Calculated properties

wurtzite GaN alloyed with Nd at 25% of the cation sites, zero stress, one Ga36Nd12N48 special quasirandom structure (SQS) / r²SCAN+rVV10 (remark: not checked against measurements) / a-axis length 3.363 angstrom / lattice constant c 5.366 angstrom
polar orthorhombic (Pca21) ZrO2 with Al on 6.25% of the cation sites, Y on 6.25% of the cation sites and compensating vacancies on 3.12% of the O sites, stress-free, one quasi-random Zr28Al2Y2O62 cell / DFT-HSE06 (remark: not checked against measurements; a more distorted form of the stress-free polar phase is lower) / a-axis length 5.282 angstrom / unit-cell dimension along the b axis 5.066 angstrom / lattice constant c 5.089 angstrom
B-Y co-doped h-BN-like AlN (12.5% B, 12.5% Y of cation sites), constrained to be planar, zero stress, one Al36B6Y6N48 special quasirandom structure (SQS) / r²SCAN+rVV10 (remark: not checked against measurements) / a-axis length 3.369 angstrom / lattice constant c 4.279 angstrom
Ti-doped wurtzite Al0.67Sc0.33N with Ti on 12.5% of cation sites and charge-compensating vacancies on 4.17% of cation sites, zero stress, one Al24Sc16Ti6N48 special quasirandom structure (SQS) / DFT-HSE06 (remark: not checked against measurements) / a-axis length 3.345 angstrom / lattice constant c 4.782 angstrom
rutile TiO2, (101) film strained 50% of the way to the lattice of RhO2, space group P21/c, the ideal rutile cell's axes / DFT-PBEsol (remark: not checked against measurements) / unit-cell dimension a 4.600 angstrom / length of lattice vector b 4.530 angstrom / lattice parameter c 2.945 angstrom / volume per f.u. 30.69 Å3 / maximum absolute deviation of the lattice angles α, β, γ from 90° 0.5 °
Zn and Ta co-doped wurtzite AlN (33.3% and 16.7% of cation sites, respectively), zero stress, one Al24Zn16Ta8N48 special quasirandom structure (SQS) / DFT-r2SCAN (remark: not checked against measurements) / a-axis length 3.232 angstrom / lattice constant c 5.087 angstrom
rock-salt MgO supercell with 2 of its 16 Mg atoms replaced by Ba, one quasi-random cell, stress-free, space group Fmm2, pseudocubic axes a ≤ b ≤ c / DFT (LDA) (remark: not checked against measurements; the rock-salt cell is partly reconstructed) / unit-cell dimension a 4.121 angstrom / length of lattice vector b 4.570 angstrom / lattice parameter c 4.570 angstrom / volume per f.u. 21.50 Å3 / maximum absolute deviation of the lattice angles α, β, γ from 90° 2.2 °
polar orthorhombic (Pca21) ZrO2 with Ba on 3.12% of the cation sites and compensating vacancies on 1.56% of the O sites, (111) film at -3% biaxial strain, one quasi-random Zr31BaO63 cell / DFT (LDA) (remark: not checked against measurements) / a-axis length 5.167 angstrom / unit-cell dimension along the b axis 4.966 angstrom / lattice constant c 4.998 angstrom
wurtzite AlN with Zn on 12.5% of the cation sites and Mo on 4.17% of the cation sites, stress-free, one quasi-random Al40Zn6Mo2N48 cell / DFT (LDA) (remark: not checked against measurements) / a-axis length 3.122 angstrom / lattice constant c 4.975 angstrom
In-doped layered hexagonal AlN (33.3% of cation sites, layers held flat), film constrained in plane to the (0001) net of the wurtzite phase, equibiaxial strain -1%, alloy modeled by one Al32In16N48 SQS / DFT-PBEsol (remark: not checked against measurements) / a-axis length 3.214 angstrom / lattice constant c 5.057 angstrom
hexagonal LuPdAl (No. 189) / RPBE (remark: the lattice has imaginary phonons at 295 K in one or more functionals) / unit cell dimension a 7.1787 angstrom / lattice parameter c 3.9987 angstrom
Y-doped layered hexagonal GaN (16.7% of cation sites, layers held flat), film constrained in plane to the (0001) net of the wurtzite phase, equibiaxial strain +3%, alloy modeled by one Ga40Y8N48 SQS / DFT (LDA) (remark: not checked against measurements) / a-axis length 3.355 angstrom / lattice constant c 4.769 angstrom
polar orthorhombic (Pca21) HfO2 with Ca on 3.12% of the cation sites and compensating vacancies on 1.56% of the O sites, (111) film at +2% biaxial strain, one quasi-random Hf31CaO63 cell / DFT-r2SCAN (remark: not checked against measurements) / a-axis length 5.300 angstrom / unit-cell dimension along the b axis 5.076 angstrom / lattice constant c 5.109 angstrom
wurtzite AlN with Sc on 41.7% of the cation sites, (0001) film at -1% biaxial strain, one quasi-random Al28Sc20N48 cell / DFT (LDA) (remark: not checked against measurements) / a-axis length 3.269 angstrom / lattice constant c 4.939 angstrom
tetragonal YCuAs2 (No. 129) / DFT-r2SCAN / unit cell dimension a 3.884 angstrom / lattice parameter c 9.920 angstrom; vs experiment: a = 3.888, c = 9.881 Å (293 K, diffraction)
anatase-type TiO2 containing 2 oxygen vacancies and 4 Ti-site Ga for every 8 formula units, lowest-energy configuration found, zero stress, space group P1, axes of the ideal anatase cell with a ≤ b / r²SCAN+rVV10 (remark: not checked against measurements; the anatase cell is probably only metastable; the anatase cell is partly reconstructed) / unit-cell dimension a 3.371 angstrom / length of lattice vector b 3.749 angstrom / lattice parameter c 10.041 angstrom / volume per f.u. 31.72 Å3 / maximum absolute deviation of the lattice angles α, β, γ from 90° 1.6 °
SrZrO3 (perovskite, 8 f.u. cell, 4 Ba in place of Sr), single quasirandom supercell optimized at zero stress, Pmm2, pseudocubic axes ordered a ≤ b ≤ c / r²SCAN+rVV10 (remark: not checked against measurements) / unit-cell dimension a 4.140 angstrom / length of lattice vector b 4.144 angstrom / lattice parameter c 4.165 angstrom / volume per f.u. 71.45 Å3 / average M–X–M angle between connected octahedra 163.3 °
orthorhombic Mo3CoB3 (No. 63), cell setting with a < b < c / DFT-r2SCAN / unit cell dimension a 3.153 angstrom / length of lattice vector b 8.421 angstrom / lattice parameter c 10.730 angstrom
layered hexagonal (held flat) GaN with Y on 33.3% of the cation sites, clamped to the wurtzite phase's (0001) plane at -3% biaxial strain, one quasi-random Ga32Y16N48 cell / DFT (LDA) (remark: not checked against measurements) / a-axis length 3.266 angstrom / lattice constant c 5.815 angstrom
defective SrHfO3 in the perovskite structure with 1 O vacancy and 1 Hf-site Mg per 8 f.u., minimum-energy configuration among those sampled, fully optimized, P1 symmetry, a ≤ b ≤ c in pseudocubic notation / DFT-PBEsol (remark: not checked against measurements) / unit-cell dimension a 4.061 angstrom / length of lattice vector b 4.061 angstrom / lattice parameter c 4.067 angstrom / volume per f.u. 67.08 Å3 / average M–X–M angle between connected octahedra 157.1 ° / maximum absolute deviation of the lattice angles α, β, γ from 90° 0.3 °
Ca and Ge co-doped wurtzite GaN (25% and 25% of cation sites, respectively), zero stress, one Ga24Ca12Ge12N48 special quasirandom structure (SQS) / DFT (LDA) (remark: not checked against measurements) / a-axis length 3.294 angstrom / lattice constant c 5.234 angstrom
TiO2/GeO2 superlattice (anatase structure, (100) orientation), 1 and 1 cation planes in turn, stress-free, space group P21/m, the ideal anatase cell's axes / DFT-PBEsol (remark: not checked against measurements) / unit-cell dimension a 3.692 angstrom / length of lattice vector b 3.739 angstrom / lattice parameter c 9.543 angstrom / volume per f.u. 32.93 Å3 / maximum absolute deviation of the lattice angles α, β, γ from 90° 0.9 °
orthorhombic YAu (No. 63), axes a < c < b / DFT-r2SCAN / unit cell dimension a 3.739 angstrom / length of lattice vector b 10.977 angstrom / lattice parameter c 4.636 angstrom
SrTiO3 (perovskite, 4 f.u. cell, 3 Ba in place of Sr), lowest arrangement found, (111) film clamped to the lattice of SrRuO3, space group Pm, pseudocubic axes a ≤ b ≤ c / r²SCAN+rVV10 (remark: not checked against measurements; for one orientation of the dopants) / unit-cell dimension a 3.943 angstrom / length of lattice vector b 3.945 angstrom / lattice parameter c 3.945 angstrom / volume per f.u. 61.33 Å3 / average M–X–M angle between connected octahedra 174.1 ° / maximum absolute deviation of the lattice angles α, β, γ from 90° 1.0 °